Calculated properties

When CaPbSO₆ [P312, No. 149] is calculated with DFT (LDA) (remark: without LO-TO splitting), the ω_max(Γ) is 721 1/cm.
When HgSiTe [Pmn2₁, No. 31] is calculated with DFT-PBEsol (remark: without LO-TO splitting), the ω_max(Γ) is 228 1/cm.
When VMnIrNi [Pmmm] (-2% uniaxial strain along [100]) is calculated with DFT-PBEsol (remark: doubtful; without LO-TO splitting), the ω_max(Γ) is 271 1/cm.
We ran vdW-DF3-opt2 on RuPt [P4/mmm, No. 123] (remark: without LO-TO splitting) and found that its ω_max(Γ) is 209 1/cm.
When RbLiMgO₂ [C2/m, No. 12] is calculated with DFT-PBEsol (remark: without LO-TO splitting), the ω_max(Γ) is 600 1/cm.
When HfZrTa₂Ge₂ [I4mm, No. 107] (+1% uniaxial strain along [110]) is calculated with MACE-MPA-0 (machine-learned potential) (remark: without LO-TO splitting), the ω_max(Γ) is 225 1/cm.
We ran DFT-PBEsol on ordered Cd₀.₂₅Zn₀.₇₅O [P-4m2, No. 115] (remark: without LO-TO splitting) and found that its ω_max(Γ) is 521 1/cm.
When NaFeS₃ [R-3, No. 148] (-2% biaxial strain in the (0001) plane) is calculated with DFT-PBEsol (remark: without LO-TO splitting), the ω_max(Γ) is 456 1/cm.
We ran N12 on Cu₂ZnSnS₂Te₂ [Fmm2, No. 42] (remark: without LO-TO splitting) and found that its ω_max(Γ) is 287 1/cm.
We ran DFT-PBEsol on Rb2AgRhH6 [P-3m1] (-4.5% biaxial strain in the (0001) plane) (remark: without LO-TO splitting) and found that its ω_max(Γ) is 1838 1/cm.
We ran PET-OMat-S (machine-learned potential) on V₉Ti₂Re [Cmmm, No. 65] (+3% biaxial strain in the (010) plane) (remark: without LO-TO splitting) and found that its ω_max(Γ) is 265 1/cm.
When BeCd₂ZnSe₄ [R3m, No. 160] is calculated with DFT-r2SCAN (remark: without LO-TO splitting), the ω_max(Γ) is 528 1/cm.
When TiPdNi2Ge2 [P4mm] is calculated with DFT-PBEsol (remark: without LO-TO splitting), the ω_max(Γ) is 294 1/cm.
When InNbO₄ [P2/c, No. 13] is calculated with DFT-r2SCAN (remark: without LO-TO splitting), the ω_max(Γ) is 808 1/cm. In experiments on it, the highest zone-centre phonon is 817 cm⁻¹ (powder, Raman spectroscopy).
When Ca₃Zn₅O₈ [P3m1, No. 156] is calculated with PET-MAD-S 1.6 (machine-learned potential) (remark: without LO-TO splitting), the ω_max(Γ) is 612 1/cm.
When Ni₂CuSn [I4/mmm, No. 139] is calculated with DFT-r2SCAN (remark: without LO-TO splitting), the ω_max(Γ) is 244 1/cm.
When Zr₅Ru₃ [P4/mmm, No. 123] (-0.75% uniaxial strain along [110]) is calculated with DFT-PBEsol (remark: without LO-TO splitting), the ω_max(Γ) is 247 1/cm.
We ran r2SCAN+D3(BJ) on cinnabar (HgS) [P3221] (+0.75% shear strain between [0001] and [1-100]) (remark: without LO-TO splitting) and found that its ω_max(Γ) is 343 1/cm. Measurements on unstrained HgS (P3121) find a highest zone-centre phonon of 342 cm⁻¹ (Raman and infrared spectroscopy).
We ran SevenNet-l3i5 (machine-learned potential) on V4SnTe8 [F-43m] (remark: without LO-TO splitting) and found that its ω_max(Γ) is 244 1/cm.
When Y₂O₃ [P6₃/mmc, No. 194] is calculated with DFT-r2SCAN (remark: without LO-TO splitting), the ω_max(Γ) is 598 1/cm. Measurements on Y2O3 (Ia-3) find a highest zone-centre phonon of 592 cm⁻¹ (powder, Raman).
We ran DFT-PBEsol on Ga₃Al₂BP₆ [P3m1, No. 156] (on the lattice of Ga3Al2BAs6) (remark: without LO-TO splitting) and found that its ω_max(Γ) is 659 1/cm.
We ran DFT-r2SCAN on MgHfAs2 [R-3m] (remark: without LO-TO splitting) and found that its ω_max(Γ) is 226 1/cm.
When ordered Hf₀.₅Zr₀.₅Au₄ [P4/m, No. 83] is calculated with DFT-PBEsol (remark: without LO-TO splitting), the ω_max(Γ) is 182 1/cm.
We ran DFT-PBEsol on BeCd2Te3 [P3m1] (+1.2% biaxial strain in the (0001) plane) (remark: without LO-TO splitting) and found that its ω_max(Γ) is 470 1/cm.
We ran DFT-PBEsol on Cd₄HgS₃Te₂ [R3m, No. 160] (remark: without LO-TO splitting) and found that its ω_max(Γ) is 284 1/cm.
When CaCuAl6 [P4/mmm] is calculated with DFT-HSE06 (remark: without LO-TO splitting), the ω_max(Γ) is 418 1/cm.
We ran DFT-PBEsol on ZrS [I41md] (remark: without LO-TO splitting) and found that its ω_max(Γ) is 342 1/cm.
We ran DFT-PBEsol on normal spinel MgAl₂O₄ (-0.8% uniaxial strain along [110]) (remark: without LO-TO splitting) and found that its ω_max(Γ) is 749 1/cm. In experiments on unstrained MgAl2O4 (cubic spinel, Fd-3m), the highest zone-centre phonon is 768 cm⁻¹ (single crystal, confocal Raman).
When GaAl₃N₂Sb₂ [Cmm2, No. 35] is calculated with MACE-MPA-0 (machine-learned potential) (remark: without LO-TO splitting), the ω_max(Γ) is 657 1/cm.
When ordered Mg₀.₂₅Cd₀.₇₅O [P-43m, No. 215] (+1.5% uniaxial strain along [110]) is calculated with DFT (LDA) (remark: without LO-TO splitting), the ω_max(Γ) is 515 1/cm.
We ran DFT (LDA) on TaS₂ [R-3m, No. 166] (-1.6% uniaxial strain along [1-100]) (remark: without LO-TO splitting) and found that its ω_max(Γ) is 386 1/cm. Experiment gives unstrained TaS2 (2H, P63/mmc) a highest zone-centre phonon of 400 cm⁻¹ (Raman spectroscopy).
We ran PET-OMat-S (machine-learned potential) on Sn₂Ge₇Si₃ [P3m1, No. 156] (+1.5% shear strain between [1-100] and [11-20]) (remark: without LO-TO splitting) and found that its ω_max(Γ) is 428 1/cm.